r2SCAN meta-GGA gives LaSc(BO3)2 [P2_1, #4] an elastic shear modulus of 52 GPa and a modulus of elasticity of 136 GPa.
r2SCAN meta-GGA gives Ti2TaC3 [Immm, #71] a K_0 of 289 GPa.
r²SCAN+rVV10 gives the (321) face of Fe3Pt [Pm-3n, #223] an E_surf of 2.6 J m⁻².
r²SCAN+D4 predicts that GaSi4Te [R3m, #160] has an E_exf per unit area of 14.6 meV/Å^2 and an exfoliation energy per unit area without the van der Waals term of 2.9 meV/Å^2.
HSE06 hybrid DFT predicts that Ga4AsP3 [P-43m, #215] has a computed VBM–CBM gap of 1.9 eV. Experimentally, GaP0.75As0.25 (alloy, F-43m) has a band gap of 2.12 eV (300 K, indirect, single-crystal epitaxial film, optical measurement).
r²SCAN+U predicts that the (100) face of InWO4 [Cmmm, #65] (on: anion) has an E_ads(H) on an anion of -0.77 eV.
r2SCAN meta-GGA predicts that Ca6HgI12 [R-3, #148] has a minimum directional electron effective mass of 0.89 m0, an effective electron mass m_n* in the direction of largest mass of 0.91 m0, an interband spacing to the next-higher band at the electron band edge of 0.40 eV, a minimum CB to CB+1 separation ΔE_min around the CBM of 0.16 eV, a magnitude of the exchange splitting of the conduction band edge of 0.00 eV and a m_h* along the lightest direction of 9.58 m0.
r2SCAN meta-GGA gives Zr6RhGa2 [P-62m, #189] an elastic shear modulus of 54 GPa and a modulus of elasticity of 141 GPa.
r2SCAN meta-GGA gives BaSnF6 [R-3] a K_0 of 43 GPa.
r²SCAN+rVV10 predicts that Ba7SiO4(BO3)3Br [P6_3mc, #186] has an average volume per atom of 16 Å^3/atom. Experiment gives it a volume of 16.14 Å³/atom (296 K, diffraction).
r2SCAN meta-GGA gives CsLiCa2Tc2O10 [P4/nmm] a ρ of 3.58 g/cc, a decomposition energy ΔE_d (compound minus competing phases) of 43 meV atom⁻¹ and a cohesive energy of the solid of 5.10 eV/atom.
r2SCAN meta-GGA predicts that In17RuWMo2O36 [P1, #1] has an average volume per atom of 12 Å^3/atom.
r2SCAN meta-GGA predicts that LuNi4Si [Cmmm, #65] has a computed VBM–CBM gap of 0.0 eV.
r²SCAN+rVV10 predicts that the (110) face of Dy2NCl3 [Pbcn, #60] (remark: 4f levels left out) has an IP of 6.6 eV.
r2SCAN meta-GGA gives ScNbGa [P4/nmm] a formation energy per atom of -0.5 eV/atom.
HSE06 hybrid DFT predicts that Li10Mg9Ta4O24 [P1, #1] has a computed VBM–CBM gap of 5.7 eV.